First-principles data

As2Mn2Zn (No. 164) was studied in PBE0, where its mean atomic volume equals 20 A^3/atom. Measurements on it find a volume of 19.13 Å³/atom (diffraction).
orthorhombic beryllium silicon nitride (No. 33) was studied in BEEF-vdW, where its mean atomic volume equals 8 A^3/atom. When BeSiN2 (Pna21) is measured, the volume is 8.36 Å³/atom (diffraction).
B2 HfCo (Pm-3m) was studied in vdW-DF-cx, where its mean atomic volume equals 15 A^3/atom. Experiment gives HfCo (Pm-3m) a volume of 15.84 Å³/atom (diffraction).
yttrium tritelluride (No. 63) was studied in revPBE (remark: it relaxed far from the starting structure), where its mean atomic volume equals 38 A^3/atom.
CsCl-type thallium bromide was studied in MS2, where its mean atomic volume equals 31 A^3/atom. Experimentally, TlBr (Pm-3m) has a volume of 31.52 Å³/atom (diffraction).
Within AFQMC, zinc-blende cadmium telluride (No. 216) (after r2SCAN+rVV10 structural relaxation) (remark: in a supercell of 8 atoms, carried to the infinite crystal by the RPA) is found to have a mean atomic volume of 34 A^3/atom. In experiments on CdTe (F-43m), the volume is 34.01 Å³/atom (diffraction).
KB6 (Pm-3m) was studied in revPBE+D3, where its mean atomic volume equals 11 A^3/atom.
cesium bismuth bromide perovskite was studied in MS2, where its mean atomic volume equals 40 A^3/atom. In the lab, Cs3Bi2Br9 (P-3m1) shows a volume of 38.79 Å³/atom (diffraction).